First-principles data

r²SCAN shifted to the HSE06 gap run on OsRb2CsO4 in No. 119 finished: long-wavelength index of refraction = 1.91, ε_∞ = 3.64, real refractive index (589 nm) = 1.97, long-wavelength birefringence = 0.292, Δn(589 nm) = 0.343, E_onset (direct absorption, α = 1/μm) = 2.70 eV
r2SCAN run on Ni2Mn in No. 141 finished: DOS(E_F) = 0.51 per eV per atom
r2SCAN run on AlZr2Y in No. 63 finished: hyperbolic bandwidth = 0.00 eV, interband ε_2 averaged over 800–2500 nm = 44
r2SCAN run on AuTh2 in No. 140 finished: volume = 28 Å^3/atom; vs experiment: volume = 27.79 Å³/atom (diffraction)
r2SCAN run on Cr2LaSi2C in No. 123 finished: d ln μ/d ln V of the magnetic moment μ = 1.61, bulk modulus under hydrostatic loading = 138 GPa
r2SCAN run on Sc5CoIn2 in Pbam finished: average Bader volume of Sc = 13.8 Å³, average Bader volume of Co = 31.1 Å³, average Bader volume of In = 36.0 Å³
r2SCAN run on GaRh2SrSi in No. 129 finished: Ga quadrupolar coupling constant C_Q (absolute value) = 6.85 MHz, highest Ga NQR frequency = 3.42 MHz, V_zz at the Si nucleus = -2.23 ×10²¹ V/m², asymmetry parameter of the electric field gradient at Si = 0.00
r²SCAN shifted to the HSE06 gap run on AlInCaF6 in No. 149 finished: long-wavelength index of refraction = 1.54, ε_∞ = 2.37, real refractive index (589 nm) = 1.57, long-wavelength birefringence = 0.023, Δn(589 nm) = 0.028, Abbe number = 28
r2SCAN run on CuTi8C4 in No. 12 finished: lightness (L*) = 70, CIE a* = 5, CIELAB b* (+ yellow, − blue) = 0.00, C* = 5
r2SCAN run on SnNbTi in No. 139 finished: net magnetic moment μ = 0.0 μB/atom
r²SCAN+rVV10 run on orthorhombic zinc monoantimonide in No. 61 finished: electron effective mass along a = 0.056 mₑ, electron effective mass along b = 0.080 mₑ, electron effective mass along the c axis = 0.089 mₑ; vs experiment: electron mass = 0.15 m_e (300 K), electron mass = 0.15 m_e (density-of-states)
r2SCAN run on MoWTa in No. 107 finished: hyperbolic bandwidth = 0.00 eV, interband ε_2 averaged over 800–2500 nm = 35
r²SCAN+rVV10 run on NH4NaPO3F·H2O in No. 7 finished: V_zz at the Na nucleus = -0.84 ×10²¹ V/m², asymmetry parameter of the electric field gradient at Na = 0.57, Na quadrupolar coupling constant C_Q (absolute value) = 2.12 MHz, highest Na NQR frequency = 1.12 MHz, V_zz at the P nucleus = 8.87 ×10²¹ V/m², asymmetry parameter of the electric field gradient at P = 0.07
r2SCAN run on Hf4ZnGa10Al in P4mm finished: ω_p = 4.52 eV, √⟨v_F²⟩ = 7.75 ×10⁵ m/s, interconnect figure of merit ρλ = 20.0 ×10⁻¹⁶ Ω m², smallest principal plasma frequency = 3.17 eV, ħω_p (max) = 5.07 eV, resistivity × MFP along the best axis = 15.9 ×10⁻¹⁶ Ω m²
r²SCAN with spin–orbit coupling run on Cd2HgSe2S in No. 36 finished: valence-band split-off energy = 0.20 eV, valence-band spin splitting Δ_v = 0.00 meV, VB spin-splitting coefficient α = 0.08 eV Å, CB spin splitting = 0.00 meV, spin-splitting strength α in the conduction band = 0.22 eV Å
r²SCAN+rVV10 shifted to the HSE06 gap run on BaLa2PtTe5 in P4/mbm finished: long-wavelength index of refraction = 3.30, ε_∞ = 10.9, real refractive index (589 nm) = 3.68, long-wavelength birefringence = 0.232, Δn(589 nm) = 0.510, E_onset (direct absorption, α = 1/μm) = 1.31 eV